First-principles data

Q: What does GGA-PBE give for Fe2Co2N (space group P4/mmm, No. 123) (10 GPa)?
A: The unit-cell edge length a is 3.720 angstrom, the length of lattice vector c is 3.644 angstrom, the ρ_calc is 8.019 g/cm³, the average distance from each atom to its closest neighbor is 1.994 angstrom, the minimum first-shell distance around N is 1.822 angstrom and the maximum distance from N to its first-shell neighbors is 1.860 angstrom.

Q: What does LDA give for tetragonal SrTiO3 (space group I4/mcm, No. 140) ([110], [001] shear strain component = +1.5%)?
A: The calculated band gap is 1.90 eV.
Experimentally, unstrained SrTiO3 (perovskite, I4/mcm) has a band gap of 3.22 eV (single crystal, 8 K, photoluminescence).